β-TaON (P21/c): theory against experiment

Band gap
- calculated, PBE: 1.92 eV
- calculated, mBJ: 3.06 eV
- calculated, QSGW with the vertex: 3.47 eV
- calculated, r2SCAN: 2.34 eV
- calculated, r2SCAN+SOC: 2.34 eV
- calculated, PBEsol: 1.86 eV
- calculated, LDA: 1.82 eV
- calculated, HSE06: 3.14 eV
- calculated, r2SCAN+D3(BJ)-ATM: 2.34 eV
- calculated, rVV10: 1.98 eV
- calculated, GW (G0W0 from r2SCAN): 3.04 eV
- calculated, DD-r2SCANH: 3.24 eV
- calculated, r2SCAN+rVV10: 2.32 eV
- calculated, BLYP: 1.89 eV
- lab: 2.4 eV (powder, diffuse reflectance)
- lab: 2.5 eV (approximate value)

Highest zone-center phonon (calculated without LO-TO splitting)
- calculated, r2SCAN: 845 cm⁻¹
- calculated, PET-OMAD-S (machine-learned potential): 809.2 cm⁻¹
- calculated, r2SCANh: 860 cm⁻¹
- calculated, SevenNet-0 (machine-learned potential): 729.6 cm⁻¹
- calculated, PBEsol: 827.5 cm⁻¹
- calculated, LDA: 843.5 cm⁻¹
- calculated, HSE06: 857 cm⁻¹
- calculated, CHGNet 0.3.0 (machine-learned potential): 690 cm⁻¹
- calculated, PBE: 808.5 cm⁻¹
- lab: 835 cm⁻¹ (powder, Raman at ambient conditions)

Volume
- calculated, r2SCAN: 10.67 Å³/atom
- calculated, PET-OMAD-S (machine-learned potential): 10.58 Å³/atom
- calculated, PBEsol: 10.57 Å³/atom
- calculated, PBE: 10.87 Å³/atom
- calculated, r2SCAN+D4: 10.61 Å³/atom
- calculated, SevenNet-0+D3(BJ) (machine-learned potential): 10.74 Å³/atom
- calculated, AM05: 10.58 Å³/atom
- calculated, HSE06: 10.6 Å³/atom
- calculated, MACE-MPA-0 (machine-learned potential): 10.87 Å³/atom
- calculated, optB88-vdW: 10.86 Å³/atom
- calculated, vdW-DF2: 11.46 Å³/atom
- calculated, MACE-MPA-0+D3(BJ) (machine-learned potential): 10.67 Å³/atom
- calculated, LDA: 10.43 Å³/atom
- calculated, B3LYP: 10.9 Å³/atom
- lab: 10.66 Å³/atom (diffraction)

Direct gap
- calculated, r2SCAN+SOC: 2.56 eV
- calculated, r2SCAN-L: 2.33 eV
- calculated, BLYP: 2.14 eV
- calculated, PBEsol: 2.10 eV
- calculated, HSE06: 3.37 eV
- calculated, vdW-DF2: 2.21 eV
- calculated, QSGW with the vertex: 3.72 eV
- calculated, PBE: 2.17 eV
- calculated, r2SCAN0: 4.41 eV
- calculated, mBJ: 3.27 eV
- calculated, r2SCAN: 2.58 eV
- calculated, LDA: 2.06 eV
- calculated, MVS: 2.81 eV
- calculated, GW (G0W0 from r2SCAN): 3.24 eV
- lab: 2.67 eV (smallest direct gap, powder, optical)